First-principles data

ScInAl2As4 (P4/mmm, No. 123) by TPSS -> N(E) within ~0.2 eV of EF 0.298 states/eV per atom
MnN (Fm-3m, No. 225) by MACE-MPA-0 (machine-learned potential) (remark: not the ground state) -> V/N 9.1 A^3/atom
4H-Ge (P63/mmc), +1.5% biaxial strain in the (0001) plane by GFN1-xTB (tight binding) -> V/N 24.9 A^3/atom; vs measured: unstrained Ge (Fd-3m): volume = 22.64 Å³/atom (298 K, diffraction)
RuCo (P3m1, No. 156) by r²SCAN+rVV10 -> N(E) within ~0.2 eV of EF 0.923 states/eV per atom, near-EF spin polarization -13.00 %, highest spin magnetic moment among all atomic sites 1.847 Bohr magnetons
β-SiC, +2% [001] uniaxial strain by GW (G0W0@LDA) -> computed band gap Eg 2.16 eV; vs measured: unstrained SiC (3C, F-43m): band gap = 2.2 eV (bulk)
TaNbP2 (Imm2, No. 44) by PBE -> longest P bond length in the first coordination shell 2.546 angstrom
CoNi3Si4 (Pm, No. 6) by PBE -> formation energy -0.52 eV per atom
AlB7P8 (Imm2, No. 44) by GFN1-xTB (tight binding) -> N(E) within ~0.4 eV of EF 0.100 states/eV per atom
Zn2Al3 (C2/m, No. 12), +2% equibiaxial strain in (100) by PBEsol -> longest Al bond length in the first coordination shell 2.888 angstrom, strain along the (100) plane normal -2.314 %
GeWO5 (I4mm, No. 107) by PBEsol -> V/N 16.2 A^3/atom
PbSrTi2O6 (P4/mmm) by PBEsol (remark: doubtful: it includes the strain energy of another functional's geometry) -> formation energy -2.79 eV per atom
Rb2CrF6 (Fm-3m, No. 225), +2% equibiaxial strain in (001) by PBEsol -> net magnetic moment μ 0.22 Bohr magnetons per atom
Au4NF (I-4m2, No. 119) by WC -> N(E) within ~0.2 eV of EF 0.355 states/eV per atom
WTeMo2O12 (P4), -2.25% biaxial strain in the (100) plane by r²SCAN -> computed band gap Eg 1.09 eV
LuLaSn6 (P4/mmm, No. 123) by r²SCAN -> N(E) within ~0.2 eV of EF 0.499 states/eV per atom
VCoSi (F-43m, No. 216) by PBE -> lowest optical-branch frequency at the BZ center (negative for an imaginary mode) 293.8 cm^-1